{"formula": "lanthanum disilicate", "sg": "C2/m, No. 12", "xc": "hybrid DFT (HSE06)", "volume per atom [Å³/atom]": 15, "expt.": "La2Si2O7 (P-1): volume = 13.17 Å³/atom (diffraction)"}
{"formula": "LaAgAlIn", "sg": "F-43m, No. 216", "xc": "vdW-DF3-opt2", "volume per atom [Å³/atom]": 23}
{"formula": "Li4Al4SiGe3", "sg": "P-43m, No. 215", "xc": "PET-OMAD-S (machine-learned potential)", "volume per atom [Å³/atom]": 17}
{"formula": "VFe4AlSi2", "sg": "R-3m, No. 166", "xc": "PET-OMat-S (machine-learned potential)", "volume per atom [Å³/atom]": 11}
{"formula": "Nb6CuAg3", "sg": "Amm2, No. 38", "xc": "r2SCAN+D3(BJ)-ATM", "volume per atom [Å³/atom]": 17}
{"formula": "NaLiSe", "sg": "P4/nmm, No. 129", "xc": "DFT (LDA)", "volume per atom [Å³/atom]": 19}
{"formula": "La2Pt2Mg", "sg": "C2/m, No. 12", "xc": "r2SCAN+SOC", "volume per atom [Å³/atom]": 24}
{"formula": "MgCd2Zn2Se5", "sg": "Imm2, No. 44", "xc": "DFT (r2SCAN)", "volume per atom [Å³/atom]": 26}
{"formula": "half-Heusler LiInGe", "sg": "F-43m", "xc": "hybrid DFT (HSE06)", "volume per atom [Å³/atom]": 21}
{"formula": "BaCaIr2Ge6", "sg": "Amm2, No. 38", "case": "at 12 GPa", "xc": "r2SCAN+SOC", "volume per atom [Å³/atom]": 18}
{"formula": "Ba3SrCl8", "sg": "Pm-3m", "xc": "PET-MAD-S 1.6 (machine-learned potential)", "volume per atom [Å³/atom]": 32}
{"formula": "Y3Cu2Ag", "sg": "P4/mmm, No. 123", "xc": "PET-MAD-S 1.6 (machine-learned potential)", "volume per atom [Å³/atom]": 22}